First-principles data

Ni₂PdCo₂ in R3̄m, #166 (under biaxial strain of -1% in the (0001) plane) was studied in PBEsol, where its electronic DOS in a window of about ±0.2 eV centered on the Fermi energy equals 1.200 states/eV per atom, its spin polarization around the Fermi energy equals -71.94 %, its highest spin magnetic moment among all atomic sites equals 1.747 μB, its strain energy equals 3.384 meV per atom and its average in-plane stress (tensile positive) equals -4.929 GPa.
A two-dimensional crystal of BiSbSe₃ (biaxially strained in plane by -1%) was studied in PBE, where its strain energy equals 1.654 meV per atom and its mean normal membrane stress (tension positive) equals -0.892 N/m.
Within PBEsol, ordered Si₀.₅Ge₀.₅ZrO₄ in P4̄m2, #115 is found to have a cell volume per atom of 10 A^3/atom.
NbLi₂Se₂ in Fmm2, #42 was studied in MS2, where its electronic DOS in a window of about ±0.4 eV centered on the Fermi energy equals 0.638 states/eV per atom.
ordered In₀.₈Ga₀.₂N in R3̄m, #166 was studied in PET-MAD-S 1.6 (machine-learned potential) (remark: without LO-TO splitting), where its ω_max(Γ) equals 579 cm^-1.
Within PBE+D3(BJ), ordered MoS₁.₂₅Se₀.₇₅ in P3m1, #156 (under biaxial strain of +1.2% in the (0001) plane) is found to have an a-axis lattice constant of 3.234 Å, a lattice parameter c of 24.54 Å, a D_calc of 5.836 g/cc, a mean nearest-neighbour distance of 2.441 Å, a minimum first-shell coordination distance d_min of Se of 2.526 Å and a largest Se–ligand distance in the first coordination shell of 2.527 Å.
ordered AlP₀.₅As₀.₂₅Sb₀.₂₅ in Pmm2, #25 (-2% [010] uniaxial strain) was studied in PBE+D3, where its strain energy equals 3.287 meV per atom and its σ (uniaxial, tension positive) equals -2.281 GPa.
V2AlC MAX phase in P63/mmc was studied in PBEsol, where its electronic DOS in a window of about ±0.2 eV centered on the Fermi energy equals 0.545 states/eV per atom.
KAsCO in R3m, #160 was studied in PBEsol, where its cell volume per atom equals 28 A^3/atom.
Experimentally, CrSi (P213) has a band gap of 0 eV (metallic, no gap). CrSi in P6₃/mmc, #194 (spin-polarized, FM) was studied in PBEsol, where its theoretical VBM–CBM gap equals 0.0 eV.
In experiments on unstrained GaP (F-43m), the volume is 20.24 Å³/atom (diffraction). wurtzite GaP (under biaxial strain of -1.5% in the (0001) plane) was studied in PBE+D4, where its cell volume per atom equals 20 A^3/atom.
VTa₂C₃ in I4/mmm, #139 (biaxially strained by +1.5% in the (001) plane, cell otherwise fixed) was studied in LDA, where its electronic DOS in a window of about ±0.2 eV centered on the Fermi energy equals 0.428 states/eV per atom, its strain energy equals 12.75 meV per atom and its average in-plane stress (tensile positive) equals 12.58 GPa.
Within PET-OMAD-S+D3(BJ) (machine-learned potential), ordered In₀.₂₅Ga₀.₇₅Se₀.₇₅S₀.₂₅ in P3m1, #156 is found to have a formation energy from the elements of -0.5 eV per atom.
ordered Sn₀.₁Si₀.₄Ge₀.₅ in R3m, #160 (under biaxial strain of +2% in the (0001) plane) was studied in AM05, where its theoretical VBM–CBM gap equals 0.0 eV.
Ge7Sn in P3m1 was studied in PET-OMat-S (machine-learned potential), where its cell volume per atom equals 26 A^3/atom.
Within LDA (VWN), CuPTe2 in R-3m is found to have an electronic DOS in a window of about ±0.2 eV centered on the Fermi energy of 0.362 states/eV per atom.
Within PBE, ScLaSe₃ in P3m1, #156 is found to have a conduction-band effective mass of 1.69 m_0.
Within PBE, CoK₅P₂ in P6₃/mmc, #194 is found to have a net magnetic moment μ of 0.3 μB/atom.
Within PBEsol, Al₄GaInAs₆ in P3m1, #156 is found to have a hole effective mass mh* harmonically averaged over directions of 0.220 m_0.
Within PET-OMat-S (machine-learned potential), MgSb₂TiS₆ in R3, #146 is found to have a cell volume per atom of 23 A^3/atom.
Within r²SCAN+D3(BJ), RuO₄ in C2/c, #15 (+0.8% [001] uniaxial strain) is found to have a conduction-band effective mass of 2.41 m_0.
MoTiN₂ in P6₃/mmc, #194 (under biaxial strain of +2% in the (0001) plane) was studied in LDA, where its cell volume per atom equals 10 A^3/atom.
Pd2PtCo3O6 in C2/m (at 10 GPa) was studied in PBE, where its largest Pt–ligand distance in the first coordination shell equals 1.982 Å and its ΔV/V0 equals -4.298 %.
BiSb3Se6 in R3m was studied in PBE+D3(BJ), where its cell volume per atom equals 27 A^3/atom.